Computed values

At the the study of doping limits (r²SCAN, against HSE06's band edges) level, Y2O2(O2) [C2/m] shows an n-type doping limit (E_CBM − EF) of 3.02 eV and a VBM-referenced Fermi energy at the hole-doping limit of 0.14 eV.
According to r²SCAN+rVV10, Sr2Ga2O5 [Pbca] has a ΔHf of -2.65 eV/atom.
At the HSE06 level, monoclinic K2TiS3 [C2/c, no. 15] shows a calculated lowest direct bandgap of 2.16 eV.
According to r²SCAN+rVV10, the (001) facet of triclinic In2SnBr6 [P-1, no. 2] has a surface formation energy of 0.07 J m-2.
At the r2SCAN level, GdNbO4 [C2/c] shows a ΔE for the lowest-energy site swap of two unlike atoms of 2.79 eV.
According to r²SCAN+rVV10, monoclinic AgCuCdSiSe4 [Pc, no. 7] has a bulk modulus B of 62 GPa.
According to DD-RSH-CAM with spin-orbit coupling, perovskite SrBiO3 has a calculated bandgap of 1.39 eV.
At the r2SCAN level, the (131) facet of orthorhombic Sc5Sn [Cmmm, no. 65] shows a surface formation energy of 1.16 J m-2.
At the r2SCAN level, rhombohedral CaZnTi2O6 [R3, no. 146] shows a ΔHf of -3.02 eV/atom.
According to r2SCAN, the (211) surface of Zr2TaSi2 [P4/mbm] has a surface formation energy of 2.24 J m-2.
According to r2SCAN, rhombohedral Cd2Ga2O5 [R3m, no. 160] has a depth of the hole polaron level of 0.77 eV and an energy gain upon hole self-trapping of 0.27 eV.
At the HSE06 level, tetragonal Sr3Ga2O6 [I4/mmm, no. 139] shows an atomic volume of 13.6 Å3/atom.
According to r2SCAN, the (101) facet of orthorhombic Cu2GeTe3 [Imm2, no. 44] (slab: large) has a ΔE_H* (r2SCAN) of -0.02 eV.
At the RPBE level, the (10-1) surface of Pd5Se4 [P21/c] shows a work function of 5.04 eV.
According to r²SCAN+U, a neutral oxygen-site vacancy in monoclinic Li4NiFe3(PO4)4 [Pm, no. 6] (O-rich) has a formation enthalpy of 4.92 eV.
According to r2SCAN, the (001) surface of IrSiTe [Pbca] has a surface formation energy of 0.78 J m-2.
At the r²SCAN+rVV10 level, the (10-11) surface of LaRh3Ge2 [P6/mmm] shows a surface formation energy of 1.78 J m-2.
According to r2SCAN, Ti6CN [C2] has an atomic volume of 14.2 Å3/atom.
According to r²SCAN+rVV10, the (111) facet of tetragonal Cu3AsTe4 [I-42m, no. 121] has a surface formation energy of 0.47 J m-2.
According to r2SCAN, the (30-4) facet of monoclinic ordered Mg0.8Zn0.2Se [P2_1, no. 4] has a surface formation energy of 0.48 J m-2.
According to HSE06, monoclinic Cs8Cd7In8WF48 [Cm, no. 8] has a calculated bandgap of 0.00 eV.
At the r²SCAN+U level, rhombohedral MgVO2 [R-3m, no. 166] shows a modulus of elasticity in shear of 121 GPa and a Young's modulus E of 295 GPa.
According to PBEsol ΔSCF, scaled to measurement, Rb2CaH4 [I4/mmm] has an estimated position of the lowest-energy 4f–5d absorption of trivalent cerium of 2.32 eV.
At the r2SCAN level, a neutral nitrogen-site vacancy in monoclinic MgHf3N4 [C2/m, no. 12] shows a net magnetic moment of the vacancy supercell relative to the pristine supercell of 0.00 Bohr magnetons.